chalcostibite copper antimony disulphide (Pnma, No. 62), pressure: 8 GPa by sX-LDA -> calculated smallest direct gap 1.833 eV; vs lab value: CuSbS2 (orthorhombic chalcostibite, Pnma) at ambient pressure: smallest direct gap = 1.41 eV (powder, UV-VIS-NIR diffuse reflectance)
Ga2 In1 Te2 (R3m, No. 160) by PET-OMat-S (machine-learned potential) -> bulk modulus B 31 GPa
CuC₂NH₂Br (P1̄, No. 2), (010) biaxial strain, ε = -2.4% by rVV10 (remark: without LO-TO splitting) -> highest optical phonon frequency at Γ 3112 cm⁻¹
K1 Na2 P1 (Fm3̄m, No. 225) by DFT (r2SCAN) -> lowest zone-center optical phonon frequency (negative if imaginary) 133.6 cm⁻¹
Ca2 Ni1 Pd1 Zn1 (Imm2, No. 44), pressure: 20 GPa by hybrid DFT (HSE06) -> cell volume per atom 16.7 Å^3/atom
Cd1 Mg1 S5 Zn3 (R3m, No. 160) by PBEsol+D3(BJ) -> orientationally averaged effective hole mass (harmonic average) 0.527 m0
Sr6SeTe5 (C2/m) by DFT-PBEsol -> total (electronic + ionic) dielectric constant 11.8
Ag1 Nb1 Ni1 (P6₃/mmc, No. 194) by rVV10 -> density of states N(E) averaged over approximately EF ± 0.2 eV 0.925 states/eV per atom
CdMg2SSe2 (Imm2) by DFT-PBEsol -> highest phonon frequency at q = 0 for the cell used in the calculation 338.0 cm⁻¹
Ac1 Cs1 Se1 Te1 (R3m, No. 160) by DFT (r2SCAN) -> heat of formation -1.93 eV/atom
Ga3 Ge4 Pt4 Zn1 (P4̄3m, No. 215) by MACE-MPA-0 (machine-learned potential) -> shear modulus (VRH average) 17.85 GPa, E_VRH 50.49 GPa, elastic tensor component C11 112.8 GPa, elastic tensor component C12 91.17 GPa, elastic tensor component C44 24.97 GPa, Poisson's ratio (Voigt–Reuss–Hill average) 0.414
Al1 As2 Ga2 P1 (P3m1, No. 156), (0001) biaxial strain, ε = +0.75% by DFT-PBEsol -> calculated electronic band gap 0.96 eV
Cl6 Cs1 Na1 Sr2 (R3, No. 146) by DFT (r2SCAN) -> total (electronic + ionic) dielectric constant 7.1
Cu1 Ni1 Zn2 (P4/mmm, No. 123) by PET-OMat-S (machine-learned potential) -> lowest zone-center optical phonon frequency (negative if imaginary) 139.7 cm⁻¹
Au4 Mn1 (C2/m, No. 12) by HISS (remark: not the ground state) -> density of states N(E) averaged over approximately EF ± 0.4 eV 0.240 states/eV per atom, largest single-site spin moment (m_max) 4.660 μ_B; vs lab value: Au4 Mn1 (I4/m): ordered moment = 4.15 μB (for Mn, ordered alloy)
Cd1 Cu2 S4 Ti1 (I4̄2m, No. 121) by hybrid DFT (HSE06) -> calculated electronic band gap 1.77 eV
Cs1 Na2 Rb1 S2 (P4mm, No. 99) by PET-MAD-S 1.6 (machine-learned potential) -> heat of formation -1.31 eV/atom
Cu1 P1 Zr2 (Amm2, No. 38) by hybrid DFT (HSE06) -> density of states N(E) averaged over approximately EF ± 0.2 eV 0.420 states/eV per atom, mean magnitude of the group velocity on the Fermi surface 5.361 10⁵ m/s
Al1 In1 N3 Sc1 (P3m1, No. 156), (0001) biaxial strain, ε = -1% by DFT (r2SCAN) -> a-axis lattice constant 3.098 Å, lattice parameter c 7.677 Å, crystallographic density Dx 5.954 g/cm^3, mean distance to the closest neighbouring atom 2.165 Å, distance from indium to the closest atom in its first coordination shell 2.268 Å, longest In bond length in the first coordination shell 2.301 Å
Hg1 S1 Se1 Zn1 (Pmm2, No. 25) by DFT-PBEsol (remark: doubtful: the gap is so narrow that the bands may be crossed or inverted) -> calculated smallest direct gap 0.074 eV
Ge1 Ta1 V1 (P4/nmm, No. 129) by DFT (r2SCAN) -> cell volume per atom 15.2 Å^3/atom
Sc3AlAsS3 (Immm) by hybrid DFT (HSE06) -> calculated electronic band gap 0.00 eV
Re1 Si1 Ta1 (P6̄2m, No. 189) by WC -> density of states N(E) averaged over approximately EF ± 0.2 eV 0.666 states/eV per atom
Al1 Pb1 Pt1 (F4̄3m, No. 216) by PET-OMAD-S (machine-learned potential) (remark: without LO-TO splitting) -> highest optical phonon frequency at Γ 193 cm⁻¹
Ag1 Ba2 Cu3 O4 (C2/m, No. 12), pressure: 1.5 GPa by r2SCANh -> calculated electronic band gap 2.67 eV
Sr2Ge (Fm-3m) by DFT (r2SCAN) -> electron effective mass 0.59 m0
Al3 As4 B1 (Amm2, No. 38) by revTPSS -> cell volume per atom 20.6 Å^3/atom
Au2 Ca1 Mg2 (I4/mmm, No. 139) by hybrid DFT (HSE06) -> bulk modulus B 57 GPa
Hf1 S2 Se2 W1 (C2/m, No. 12) by TM (remark: doubtful: it includes the strain energy of another functional's geometry) -> heat of formation -0.92 eV/atom
Ba2 Hf1 S2 Te2 (I4/mmm, No. 139) by r2SCAN-L -> electron effective mass 0.31 m0
O4 Sc1 Y1 (Cm, No. 8), pressure: 3 GPa by PET-OMAD-S (machine-learned potential) (remark: without LO-TO splitting) -> highest optical phonon frequency at Γ 907 cm⁻¹
ordered Ta₂Si₀.₂₅Ge₀.₇₅ (P422, No. 89) by DFT-PBEsol -> lowest zone-center optical phonon frequency (negative if imaginary) 89.51 cm⁻¹